{"formula": "Tl2ThSe3", "sg": "P21/m", "xc": "r2SCAN+rVV10", "formation energy [eV per atom]": -1.25}
{"formula": "As1 Fe1 O4", "sg": "Pnma, No. 62", "xc": "r2SCAN+U", "formation energy [eV per atom]": -1.54, "measured": "As1 Fe1 O4 (P21/c): formation enthalpy = -899 kJ/mol (298.15 K, calorimetry)"}
{"formula": "Zr3ZnC", "sg": "Cmcm", "xc": "r2SCAN", "formation energy [eV per atom]": -0.59}
{"formula": "Ba2 N1 O3 P1", "sg": "Pnma, No. 62", "xc": "r2SCAN", "formation energy [eV per atom]": -2.61}
{"formula": "Ba1 Bi2 Ga1", "sg": "Cmcm, No. 63", "xc": "r2SCAN", "formation energy [eV per atom]": -0.52}
{"formula": "Fe1 Mo16 W15", "sg": "F-43m, No. 216", "xc": "r2SCAN", "formation energy [eV per atom]": 0.02}
{"formula": "Lu3 Si4", "sg": "Immm, No. 71", "xc": "r2SCAN", "formation energy [eV per atom]": -0.71}
{"formula": "Ga1 Ir2 Tb2", "sg": "C2/c, No. 15", "xc": "r2SCAN", "formation energy [eV per atom]": -0.97}
{"formula": "LaAgOS", "sg": "P4/nmm", "xc": "r2SCAN+rVV10", "formation energy [eV per atom]": -2.25}
{"formula": "Tm3Pd4Ge4", "sg": "Immm", "xc": "r2SCAN", "formation energy [eV per atom]": -0.95}
{"formula": "Cr3 Li3 O8 Ti1", "sg": "R-3m, No. 166", "xc": "r2SCAN+U", "formation energy [eV per atom]": -2.54}
{"formula": "Hf1 N8 Ti7", "sg": "Fm-3m, No. 225", "xc": "r2SCAN+rVV10", "formation energy [eV per atom]": -2.00}
{"formula": "As1 Cu3 Te4", "sg": "P-43m, No. 215", "xc": "r2SCAN", "formation energy [eV per atom]": -0.06}
{"formula": "CaPd2Ag", "sg": "I4/mmm", "xc": "PBEsol", "formation energy [eV per atom]": -0.44}
{"formula": "Cl2 F2 K2 Zn1", "sg": "I4/mmm, No. 139", "xc": "r2SCAN+rVV10", "formation energy [eV per atom]": -2.46}
{"formula": "Ga1 In3 Sb4", "sg": "P-43m, No. 215", "xc": "HSE06+D3", "formation energy [eV per atom]": -0.13}
{"formula": "Ba1 Ge1 Na1", "sg": "Cmcm, No. 63", "xc": "LDA", "formation energy [eV per atom]": -0.43}
{"formula": "Al7 Ga24 Lu1 N32", "sg": "P1, No. 1", "xc": "r2SCANh", "formation energy [eV per atom]": -0.91}
{"formula": "Ba3ThRu2O9", "sg": "C2/c", "xc": "r2SCAN", "formation energy [eV per atom]": -2.57}
{"formula": "Fe2B", "sg": "I4/mcm", "xc": "PBEsol", "formation energy [eV per atom]": -0.36, "measured": "formation enthalpy = -66.9 kJ/mol (at 298 K)"}
{"formula": "C5 Ta1 Ti5", "sg": "C2/m, No. 12", "xc": "PBEsol", "formation energy [eV per atom]": -0.88}
{"formula": "Ga8BiAs7", "sg": "F-43m", "xc": "HSE06", "formation energy [eV per atom]": -0.37}
{"formula": "spinel MgRh2O4", "sg": "Fd-3m, No. 227", "xc": "r2SCAN", "formation energy [eV per atom]": -1.50}
{"formula": "Ag1 Zn1 Zr1", "sg": "P63/mmc, No. 194", "xc": "r2SCAN", "formation energy [eV per atom]": -0.19}